crystal, symmetry, system, theory, remark, result, experimental value
(10-10) trigonal FeTiS2 surface, #164, 11.6 Å film, PBE, -, electronic density of states near the Fermi level (within about 0.2 eV) 0.734 states/eV per atom; electron spin polarization in an energy window around E_F -57.92 %; max. atomic spin moment m_s 2.514 μ_B, -
(0 0 1) monoclinic NiMgTe4 surface, #14, 10.0 Å film, PBEsol, -, surface energy per unit area 0.30 J m⁻², -
wurtzite ZnS, P63mc, "(11-20) surface, 7.7 Å film", PBE, -, electron affinity 3.60 eV, "ZnS (zincblende, F-43m): electron affinity 3.9 eV"
tetragonal strontium titanium oxide, #140, "neutral vacancy on the O sublattice (4-fold site), 40-atom cell", PBEsol, -, calculated max. energy gap near E_F 2.103 eV; calculated ε(lowest unoccupied) − ε(highest occupied) 0.000 eV, "undoped SrTiO3 (perovskite, I4/mcm): band gap 3.22 eV (single crystal, 8 K, photoluminescence)"
hexagonal NiMnP, #189, -, PBEsol, -, electronic density of states near the Fermi level (within about 0.4 eV) 0.646 states/eV per atom; electron spin polarization in an energy window around E_F -47.37 %; max. atomic spin moment m_s 2.150 μ_B, -
orthorhombic NiCoSi4, #59, -, r2SCAN, -, electronic density of states near the Fermi level (within about 0.4 eV) 0.173 states/eV per atom, -
cubic ordered GaAs0.25P0.75, #215, -, PBE+D3(BJ), -, G_H 47.95 GPa; Hill Young's modulus E_H 120.3 GPa; highest Γ-point phonon frequency of the simulation cell 360.4 1/cm; enthalpy of mixing ΔH_mix from the F-43m end members GaAs and GaP 5.739 meV/atom; isotropic Poisson ratio (VRH) 0.255; empirical Vickers hardness estimate 7.240 GPa, -
BiSb3Te6, Pm, "sheet, 1 layer", LDA, -, IP 5.23 eV, -
orthorhombic MnNbB2, #38, -, PET-OMat-S (machine-learned potential), -, lowest Γ-point phonon frequency excluding acoustic modes (imaginary reported as negative) 228.2 1/cm, -
(11-20) trigonal Al2SrSi2 surface, #164, 6.3 Å film, PBE, -, electronic density of states near the Fermi level (within about 0.2 eV) 0.256 states/eV per atom, -
sinoite (disilicon dinitride oxide), -, "(0 1 0) slab, 8.3 Å film", PBEsol, doubtful: it includes the strain energy of another functional's geometry, surface energy per unit area 2.15 J m⁻², -
(0 0 1) rutile manganese(IV) oxide surface, -, 7.1 Å film, PBEsol, not the ground state, surface energy per unit area 2.00 J m⁻², -
cubic Ca6SiCO2, #225, -, PBE, -, formation energy per atom -1.06 eV per atom, -
rhombohedral boron nitride, -, "nanosheet, 2 layers", vdW-DF2, doubtful, electron affinity 1.46 eV, "BN (cubic, F-43m): electron affinity -0.3 eV"
SbP2, P21/m, "sheet, 2 layers", LDA, -, electronic density of states near the Fermi level (within about 0.2 eV) 0.208 states/eV per atom, -
(1 0 0) monoclinic ordered W0.5Mo0.5Si2 surface, #12, 15.8 Å film, WC, -, electron work function 4.51 eV, -
(1 1 1) cubic cobalt metal surface, #225, 10.2 Å film, optB88-vdW, -, total magnetic moment per atom 1.65 μB/atom, -
(1 0 0) tetragonal LiCsTeO4 surface, #82, 6.0 Å film, PET-MAD-S 1.6+D3(BJ) (machine-learned potential), -, surface energy per unit area 0.34 J m⁻², -
indium monoantimonide, -, -, r2SCAN, -, mean atomic volume 35.3 Å³/atom, volume 33.85 Å³/atom (diffraction)
tetragonal dizirconium silicide, #140, -, PBE, -, electronic density of states near the Fermi level (within about 0.2 eV) 0.500 states/eV per atom, -
chalcopyrite Ga2PAs, I-42d, "(110) surface, 5.9 Å film", r2SCAN, -, electron affinity 4.90 eV, -
rock-salt lithium iodide, -, -, r2SCAN, -, static dielectric constant κ 18.6, static permittivity 16.85
InGaSe2, P-3m1, "sheet, 1 layer", PBE0@PBE, -, calculated E_g 3.04 eV, -
Ga2In3As5, Cm, "neutral As vacancy (site 4 of 5), 40-atom cell", HSE03, -, calculated ε(lowest unoccupied) − ε(highest occupied) 0.000 eV, -